ordered SrBr1.5I0.5 (P-6m2), biaxially strained by +1.5% in the (10-10) plane by LDA -> hole mass (harmonic mean over directions) 2.460 m_e, energy relative to the unstrained cell 2.807 meV/atom, mean in-plane stress, positive in tension 0.679 GPa
ordered Ti3Al0.5In0.5C (Pmma), (100) biaxial strain, ε_∥ = +3%, ε_⊥ = 0 by PBEsol -> mean distance to the nearest neighbour 2.286 Å, shortest distance from Al to its first shell of neighbours 2.947 Å, longest distance from Al to its first shell of neighbours 3.014 Å
Sb3GaPAs3 (Pmm2) by LDA -> energy of formation 0.02 eV per atom
α-MoSi2 (I4/mmm) by PET-OMAD-S (machine-learned potential) -> shear modulus (Hill average) 158.8 GPa, Young's modulus (Hill average) 377.0 GPa, energy relative to the P6222 structure -22.12 meV/atom, Poisson's ratio (Hill average) 0.187, longitudinal speed of sound in a polycrystal 8.064 km/s, transverse speed of sound in a polycrystal 5.003 km/s [experimental value: shear modulus = 166.5 GPa (tetragonal, sample density 6.041 g/cm3, about 97% dense), Young's modulus = 440 GPa (at room temperature), Poisson's ratio = 0.167 (tetragonal, about 96% dense, 6.041 g/cc)]
In2GaPAs2 (P3m1) by PBE+D3(BJ) (remark: doubtful: it includes the strain energy of another functional's geometry) -> energy of formation -0.21 eV per atom
wurtzite CdS by PBEsol -> lattice constant a 4.118 Å, lattice constant c 6.703 Å, density 4.874 g/cm³, mean distance to the nearest neighbour 2.518 Å, shortest distance from Cd to its first shell of neighbours 2.518 Å, longest distance from Cd to its first shell of neighbours 2.523 Å [experimental value: a = 4.135, c = 6.749 Å (wurtzite, 298 K), density = 4.82 g/cm³ (300 K)]
LiSrGaP2 (I-4m2), at the lattice parameters of LiBaGaP2 by PBEsol -> mean distance to the nearest neighbour 2.647 Å, mean distance from the Sr site to its 8 nearest neighbours 3.315 Å
CsCl-type LaHg (Pm-3m) by PBEsol -> bulk modulus 58 GPa
RhCo4Ag (P-6), biaxially strained by +4.5% in the (10-10) plane by PBEsol -> net moment 1.34 μB per atom
Si2GeO6 (C222), biaxially strained by -1% in the (010) plane by r²SCAN -> longest distance from Si to its first shell of neighbours 1.610 Å, strain normal to the (010) plane 1.245 %
SrN2 (I4/mmm), on the lattice of CaN2 by rev-vdW-DF2 -> lowest optical phonon at the zone centre (negative if imaginary) 343.5 cm⁻¹
Li2NbSbO6 (R3), at the lattice parameters of Li2NbBiO6 by PBE0@PBE -> calculated smallest direct gap 5.256 eV
HgBiO2 (R-3m) by PBE+D3 (remark: doubtful: it includes the strain energy of another functional's geometry) -> energy relative to the P63/mmc structure -0.35 meV/atom
Th2BiN2 (I4/mmm) by PET-OMat-S (machine-learned potential) -> energy of formation -1.54 eV per atom
TaMnFe4 (P-6m2) by PBE (remark: doubtful: it includes the strain energy of another functional's geometry) -> energy of formation -0.07 eV per atom
Mn2PBr (R-3m) by SevenNet-0 (machine-learned potential) (remark: not the ground state) -> elastic constant C44 7.62 GPa, Poisson's ratio (Hill average) 0.375, longitudinal speed of sound in a polycrystal 4.246 km/s, transverse speed of sound in a polycrystal 1.901 km/s, elastic Debye temperature 237.5 K
WS2, two-dimensional (2D) nanosheet, isotropic in-plane strain of +0.8% by PET-OMat-S (machine-learned potential) -> energy relative to the unstrained cell 1.922 meV/atom, mean in-plane stress, positive in tension 1.296 N/m
InF3 (Pm-3m), biaxially strained by -2.4% in the (001) plane by WC -> calculated band gap 4.12 eV [experimental value: unstrained InF3 (R-3c): band gap = 8.2 eV]
CrB-type CaSi (Cmcm), external pressure of 6 GPa by PBEsol -> lattice constant a 4.329 Å, lattice constant b 10.34 Å, lattice constant c 3.774 Å, density 2.680 g/cm³, mean distance to the nearest neighbour 2.672 Å, shortest distance from Si to its first shell of neighbours 2.382 Å [experimental value: CaSi (Cmcm): a = 4.59, b = 10.795, c = 3.91 Å (diffraction, on the paper's own axes); CaSi (Cmcm) at ambient pressure: density = 2.39 g/cm³]
Cd3In (Immm), +1.6% uniaxial strain along [100], other dimensions held by PBEsol -> mean distance to the nearest neighbour 2.972 Å, shortest distance from In to its first shell of neighbours 2.972 Å, longest distance from In to its first shell of neighbours 3.249 Å
Cu2PbO2 (C2/c), +1.12% [001]/[010] shear strain by mBJ (remark: doubtful) -> hole mass (harmonic mean over directions) 2.270 m_e
LaAlTa2S8 (Cm), biaxially strained by -3% in the (001) plane by PBE -> volume 23.4 Å³ per atom
GeMgO2 (P21/m), at the lattice parameters of SnMgO2 by PBEsol -> mean electron mass 0.51 electron masses
chalcopyrite BeSiN2 (I-42d), uniaxial strain ∥ [001]: +2.4% by PBE -> static permittivity 8.8